Computed values

DFT-r2SCAN predicts that anticotunnite Mg2Si has a formation energy of -0.12 eV per atom. Experimentally, Mg2Si (Fm-3m) has a formation enthalpy of -67 kJ/mol. r²SCAN with HSE06 band edges predicts that In_i in Y3InO6 (R-3, No. 148) (in the growth that favours it most) has a formation energy with Fermi level in mid gap of 2.85 eV. r²SCAN+rVV10 with HSE06 band edges gives Tm_Na in Na3Tm2InSe6 (C2/m, No. 12) (site 4g at 0 0.33 0) (remark: further charges may be stable; 4f levels left out) a transition level above valence band (+2/+1) of 2.04 eV, a transition level below conduction band (+2/+1) of 0.17 eV, a transition level above valence band (+1/0) of 2.16 eV and a transition level below conduction band (+1/0) of 0.04 eV. r²SCAN+rVV10 with HSE06 band edges predicts that N_O in smirnite (Bi2O2(TeO3)) (site 8d at 0.43 0.14 0.21) has a transition level above valence band (+1/-1) of 1.09 eV and a transition level below conduction band (+1/-1) of 2.05 eV.